Calculated properties

* SrBiO₂Cl (I4₁/amd), pH: 7: a Pourbaix diagram (r2SCAN+rVV10, with tabulated energies of ions and oxides) thermodynamic driving force for aqueous decomposition at pH 7 and a potential of 0.8 V 0.23 eV per atom, fraction of non-O, non-H atoms dissolved or released as gas at pH 7 and 0.8 V 56 %, volume ratio of oxygen-containing solid products to the parent phase at pH 7 and 0.8 V 0.5